GW (G0W0@PBE) gives h-BN in P63/mmc a calculated Eg (direct) of 5.127 eV. Experimentally, BN (hexagonal (layered), P63/mmc) has a smallest direct gap of 6.42 eV (film, 300 K, photocurrent excitation spectroscopy).
PBEsol gives TiGeSi2N4O2 in P1 (+1% uniaxial strain along [010]) an atomic volume of 14 Å3/atom.
revPBE predicts that cubic Li2CuSb in F-43m (+2% biaxial strain in the (001) plane) (remark: without LO-TO splitting) has an ω_max(Γ) of 338 1/cm.
HSE03 predicts that marcasite FeS2 in Pnnm has a calculated Eg (direct) of 2.762 eV.
LDA gives rhombohedral KSe3I in R3m a calculated Eg (direct) of 0.916 eV.
SevenNet-l3i5 (machine-learned potential) predicts that trigonal In3N2As in P3m1 has a K0 of 89 GPa.
PBEsol predicts that hexagonal CrSi2 (-2.25% biaxial strain in the (0001) plane) has a calculated bandgap of 0.4 eV. In experiments on unstrained CrSi2 (P6222), the band gap is 0.35 eV.
WC gives rhombohedral VTiCN in R3m (+2.4% uniaxial strain along [0001]) a calculated bandgap of 0.0 eV.
PBE+D3 predicts that tetragonal Ga4Al3As6Sb in I-4m2 has an atomic volume of 24 Å3/atom.
PBEsol gives orthorhombic Mn2MgB2 in Cmmm a crystal density of 5.341 g cm⁻³, a ⟨dNN⟩ of 2.035 Å, a lattice parameter a of 2.855 Å, a length of lattice vector b of 11.89 Å, a unit-cell parameter c of 2.854 Å and a Mg-site bond length averaged over the 2 nearest neighbours of 2.445 Å.
PBEsol predicts that rutile GeO2 in P4_2/mnm (+1.5% uniaxial strain along [110]) has a calculated bandgap of 1.1 eV. Experimentally, unstrained GeO2 (rutile, P42/mnm) has a band gap of 4.68 eV.
PBE+D3(BJ) predicts that Al2AsSb in Pmn21 (-3% uniaxial strain along [010]) has an electron band mass of 0.33 m_0.
r2SCAN predicts that tetragonal NiSi in P4/mmm has a density of states within about 0.4 eV of the Fermi energy of 0.294 states/eV per atom.
PBEsol gives WMo3C4 in P63/mmc (-2.4% biaxial strain in the (0001) plane) a density of states within about 0.4 eV of the Fermi energy of 0.299 states/eV per atom, a strain energy of 27.69 meV atom⁻¹ and an average in-plane normal stress (+ tensile, − compressive) of -18.88 GPa.
GFN1-xTB (tight binding) predicts that a sheet of WMoS4 (+1.5% biaxial strain in its plane) has a calculated bandgap of 1.4 eV.
LDA gives a nanosheet of SnSSe a lowest optical phonon frequency at Γ (imaginary shown as negative) of -103.8 1/cm.
HSE06@PBE gives monoclinic BaNCTeCl in P2_1/m (+2.4% biaxial strain in the (100) plane, other dimensions held) a calculated Eg (direct) of 3.734 eV.
MACE-MPA-0 (machine-learned potential) predicts that IrCoSi2 in Pmn21 (remark: doubtful: it relaxed to a cell whose proportions differ from the given one's by over 8%) has a lowest optical phonon frequency at Γ (imaginary shown as negative) of 92.93 1/cm.
AIREBO (force field) predicts that cubic C in Fd-3m (+3% biaxial strain in the (001) plane, other dimensions held) has a lowest optical phonon frequency at Γ (imaginary shown as negative) of 1453 1/cm.
MEAM (force field) gives fcc Ti an energy difference ΔE with respect to the P6/mmm phase of -95.39 meV atom⁻¹.
PBE predicts that orthorhombic ZrC2O6 in C222 (remark: doubtful) has an electron band mass of 1.81 m_0.
LDA predicts that Ba3ZrTi2O9 in Pmm2 (+1.2% biaxial strain in the (001) plane) has an electron band mass of 0.69 m_0.
r2SCAN predicts that cubic ThPb in Pm-3m has an atomic volume of 30 Å3/atom. In experiments on ThPb (I41/amd), the volume is 29.15 Å³/atom (diffraction).
PBE gives cubic RuFeNiAl in F-43m (+0.8% uniaxial strain along [111]) a magnetic moment of 1.0 μB/atom.